Computed values

lead bromide [R-3m, No. 166]
functional: r2SCAN+rVV10
computed band gap E_g: 2.9 eV
measured: PbBr2 (Pnma): band gap 4.23 eV (from exciton spectrum)

InMg₃Ca₂ [R-3m, No. 166], cadmium-for-magnesium substitution, 1 of 12 replaced
functional: PET-MAD-S 1.6 (machine-learned potential)
substitution energy E_sub: -0.4 eV

Zr2Ti3 [Cm], Ta substituting for Ti (site 2 of 6), 1 in 18
functional: DFT (PBEsol)
remark: doubtful: the average over energy may be far from the value at the Fermi level itself, and can even change the other way
DOS within ~0.4 eV of E_F: 1.303 states/eV per atom

Al₄SbAs₃ [P-43m, No. 215], selenium-for-antimony substitution, 1 of 4 replaced
functional: DFT-LDA
remark: doubtful: it includes the strain energy of another functional's geometry
substitution energy E_sub: -0.4 eV

LiCoAs [P4/nmm], (001) surface, 6.1 Å film
functional: DFT-LDA
DOS within ~0.2 eV of E_F: 0.788 states/eV per atom

Al3GaO6 [R-3]
functional: DFT (PBEsol)
computed band gap E_g: 4.3 eV
measured: Al3GaO6 (alloy, R-3c): band gap 7.88 eV (film, XPS energy-loss onset)

wurtzite GaSb [P63mc], (10-10) surface, 11.2 Å film
functional: DFT (PBEsol)
ionization energy: 4.5 eV
measured: GaSb (F-43m): ionisation energy 4.71 eV (photothreshold)

ScInSe3 [P3m1], sheet, 1 layer
functional: HSE06 hybrid DFT
computed minimum direct band gap: 1.580 eV

CuMg₂ [Fddd, No. 70]
functional: r2SCAN meta-GGA
volume per atom: 18 Å³ per atom
measured: volume 18.22 Å³/atom (diffraction)

Ti2TaNbC4 [P2/m], neutral Ti vacancy (site 2 of 2), 32-atom cell
functional: DFT (PBE)
DOS within ~0.4 eV of E_F: 0.273 states/eV per atom

SrCo2Ge2 [I4/mmm], (101) surface, 7.5 Å film
functional: DFT (PBE)
remark: doubtful
DOS within ~0.2 eV of E_F: 0.453 states/eV per atom

Cu3In2AlO6 [C2/m], (100) surface, 14.1 Å film
functional: PBE+U+D3(BJ)
surface formation energy: 2.1 J m-2

β-germanium nitride, (0001)-oriented surface, t_film = 4.7 Å
functional: HSE06@PBE
computed band gap E_g: 1.3 eV

zinc-blende GaN [F-43m], (110) surface, 7.9 Å film
functional: DFT-LDA
computed band gap E_g: 1.6 eV
measured: bulk GaN (zincblende, F-43m): band gap 3.27 eV (direct)

Au₂Sc [I4/mmm, No. 139], (100)-oriented surface, t_film = 8.8 Å
functional: r2SCAN meta-GGA
DOS within ~0.2 eV of E_F: 0.510 states/eV per atom

Cd₂I₃Cl [R-3m, No. 166]
functional: PBE0@PBE
computed maximum gap around the Fermi energy: 3.572 eV
computed HOMO-LUMO energy gap ΔE_HL: 3.572 eV

V₄ScN₅ [P4/mmm, No. 123], neutral nitrogen monovacancy (4-fold site), 30-atom cell, chemical potentials of the pure elements
functional: PET-OMat-S (machine-learned potential)
formation enthalpy: 3.7 eV

La2ScAlO6 [R-3]
functional: r2SCAN meta-GGA
shear modulus (VRH average): 71.72 GPa
isotropic Young's modulus in the Voigt–Reuss–Hill (VRH) scheme: 190.2 GPa
maximum zone-centre phonon frequency ω_max of the modelled cell: 730.8 cm-1

WMoP2As2 [Cm]
functional: PET-MAD-S 1.6 (machine-learned potential)
B_0: 152 GPa

half-Heusler ScAuSn [F-43m], (110) surface, 20.7 Å film
functional: DFT (PBE)
surface formation energy: 1.3 J m-2

HfCaO₂F₂ [R3m, No. 160], neutral calcium monovacancy, 24-atom supercell
functional: DFT-LDA
remark: doubtful
cell spin magnetic moment: 2 Bohr magnetons
highest spin moment of any atom: 0.423 Bohr magnetons

NbTiB₂ [Pmn2₁, No. 31], (100)-oriented surface, t_film = 7.7 Å
functional: DFT (PBE)
surface formation energy: 3.3 J m-2

Lu₂LaCs₃S₆ [C2/m, No. 12]
functional: PET-OMat-S (machine-learned potential)
transverse wave speed c_T in a polycrystalline solid: 2.149 km s⁻¹
Debye characteristic temperature from elastic data: 229.4 K

BN [P-6m2], sheet, 2 layers
functional: r2SCAN+rVV10
remark: doubtful
ionization energy: 6.1 eV